First-principles data

compound	symmetry	system	method	remark	result	experiment
GdTiGe	I4/mmm	-	PBEsol	-	V/N 21 Å^3/atom	volume = 21.43 Å³/atom (diffraction)
boron subphosphide	R-3m	at 3 GPa	PBE	-	lattice parameter a 5.966 Å; lattice parameter c 11.79 Å; density 2.629 g/cm^3; average distance from each atom to its closest neighbor 1.760 Å; min. B–1NN distance 1.729 Å; distance from B to its farthest first-shell neighbor 1.907 Å	B6P (boron carbide type, R-3m) at ambient pressure: density = 2.599 g/cm³ (300 K, pycnometric); B6P (rhombohedral, R-3m) at ambient pressure: a = 5.984, c = 11.85 Å (hexagonal axes)
Li2TaNbO6	C2	-	PBE	-	electron band mass 1.45 m_0	-
Ba2ZrTiO6	Pmm2	-	rigid-ion Morse (force field)	-	V/N 14 Å^3/atom	-
PbSiGe2	Pmm2	on the lattice of SnSiGe2	PBEsol	doubtful	average DOS within approximately ±0.2 eV of the Fermi level 0.066 states/eV per atom	-
Ti3ZrO8	P2/m	-	MACE-MPA-0 (machine-learned potential)	-	V/N 11 Å^3/atom	-
BaAl2ZrO6	I-42m	-	r2SCAN	-	V/N 11 Å^3/atom	-
double perovskite NbScBa2O6	-	+1.6% biaxial strain in the (001) plane	PBEsol	-	εs 80	unstrained NbScBa2O6 (phase not stated): static permittivity = 35.7 (ceramic, microwave)
MoN	P63/mmc	-	PBEsol	-	V/N 10 Å^3/atom	MoN (P63mc): volume = 10.01 Å³/atom (diffraction)
Cu4Cl3Br	P3m1	+1.2% uniaxial strain along [1-100]	PBEsol	-	strain energy 0.124 meV per atom	-
Pt4ZrCa	F-43m	-	PET-OMat-S (machine-learned potential)	-	formation energy from the elements -0.8 eV atom⁻¹	-
InYGeSiO7	P1	+2% biaxial strain in the (001) plane	PBE	-	V/N 14 Å^3/atom	-
lanthanum copper oxysulfide	P4/nmm	-2% biaxial strain in the (001) plane	WC	-	calculated smallest direct gap 1.587 eV	unstrained LaCuOS (P4/nmm): band gap = 3.1 eV (298 K)
YScGa4N6	Cm	-0.8% biaxial strain in the (100) plane	PET-OMAD-S (machine-learned potential)	-	V/N 13 Å^3/atom	-
In4GaAs2Bi3	I-4m2	-	SevenNet-0 (machine-learned potential)	-	V/N 34 Å^3/atom	-
beta-NaS	P63/mmc	+2% biaxial strain in the (0001) plane	PBE	-	V/N 23 Å^3/atom	unstrained NaS (R-3m): volume = 26.23 Å³/atom (diffraction)
ZrPtS4	-	sheet, +1% uniaxial strain in its plane, at right angles to a shortest lattice vector	PBEsol	-	IP 6.0 eV	-
GeSi5N8	Pm	+3% uniaxial strain along [010], other dimensions held	PBE+D3	-	calculated E_gap 3.4 eV	-
TaMg14Na	P-6m2	-	PBEsol	-	density 2.562 g/cm^3; average distance from each atom to its closest neighbor 3.062 Å; lattice parameter a 6.330 Å; lattice parameter c 10.16 Å; ⟨d⟩ from the Ta site to its 12 NNs 3.087 Å	-
Zn2SeTe	P-6m2	on the lattice of Mn2SeTe	PBE	-	average DOS within approximately ±0.2 eV of the Fermi level 0.213 states/eV per atom; average band velocity magnitude at EF 4.713 10⁵ m/s	-
HfSSe	P2/m	-	MACE-MPA-0+D3(BJ) (machine-learned potential)	without LO-TO splitting	highest Γ-point phonon frequency 307 cm^-1	-
TiVC2	R-3m	-	WC	-	average DOS within approximately ±0.2 eV of the Fermi level 0.418 states/eV per atom; average band velocity magnitude at EF 4.080 10⁵ m/s	-
SnSiO4	P2	-	vdW-DF-cx	-	hole conductivity effective mass (directional harmonic mean) 4.746 m_0	-
TaSr2O2S2	Imm2	-	vdW-DF-C09	-	V/N 19 Å^3/atom	-